DFT results

r2SCAN+rVV10 gives SnO (space group R3, #146) a net magnetization of 0.00 μB/atom.

r2SCAN meta-GGA predicts that NiBe4Zn (space group F-43m) has a net magnetization of 0.00 μB/atom.

r2SCAN+rVV10 predicts that CsSmW2O8 (space group C2/c) (remark: 4f moments left out) has a net magnetization of 0.00 μB/atom.

HSE06 hybrid DFT predicts that vaterite-type YBO3 (space group C2/c, #15) has a net magnetization of 0.00 μB/atom.

r2SCAN meta-GGA predicts that Ta2WTc (space group Fm-3m, #225) has a net magnetization of 0.00 μB/atom.

r2SCAN meta-GGA predicts that ordered Hg0.5Cd0.5In (space group P4/mmm, #123) has a net magnetization of 0.00 μB/atom.

r2SCAN meta-GGA predicts that ErZr3Hg4 (space group Im-3m, #229) (remark: 4f moments left out) has a net magnetization of 0.00 μB/atom.

r2SCANh predicts that Bi2Ti2O7 (space group P32, #145) has a net magnetization of 0.00 μB/atom.

r2SCAN meta-GGA predicts that Zr3RhIr2In3 (space group P-62m, #189) (remark: the magnetic order is undecided) has a net magnetization of 0.03 μB/atom.

r2SCAN+rVV10 gives Na3NbO4 (space group I-43m, #217) a net magnetization of 0.00 μB/atom.

r2SCAN+rVV10 gives PdSnTe (space group P213) a net magnetization of 0.00 μB/atom.

HSE06 hybrid DFT gives Ga2Al2C3 (space group R-3m, #166) a net magnetization of 0.00 μB/atom.

r2SCAN meta-GGA gives Nd2SbO (space group P4/nmm, #129) (remark: 4f moments left out) a net magnetization of 0.00 μB/atom.

r2SCAN meta-GGA predicts that Cs2YAuBi2 (space group Ibam, #72) has a net magnetization of 0.00 μB/atom.

r2SCAN meta-GGA predicts that Se3S (space group P3121, #152) has a net magnetization of 0.00 μB/atom.

revTPSS predicts that CrFeAl4 (space group Cmmm, #65) (remark: the magnetic order is undecided) has a net magnetization of 0.33 μB/atom.

r2SCAN meta-GGA predicts that LiMn4Ge3Te8 (space group P4mm) has a net magnetization of 0.00 μB/atom.

r2SCAN meta-GGA predicts that SiB4O8 (space group I-42m, #121) has a net magnetization of 0.00 μB/atom.

r2SCAN meta-GGA predicts that L12 FePd3 has a net magnetization of 1.11 μB/atom. Measurements on it find a saturation moment per atom of 1.147 μB (experimental moment per unit cell).

r2SCAN meta-GGA gives Pa2CBi (space group R-3m) a net magnetization of 0.00 μB/atom.

HSE06+D3 gives Ga2As2HBr (space group R3m) a net magnetization of 0.00 μB/atom.

vdW-DF-cx predicts that Ca4Zn2Te3 (space group P-3m1, #164) has a net magnetization of 0.00 μB/atom.

vdW-DF-cx predicts that TaTe5 (space group Cmcm, #63) has a net magnetization of 0.00 μB/atom.

r2SCANh gives RbHf6(CN2)2F21 (space group Fmm2, #42) a net magnetization of 0.00 μB/atom.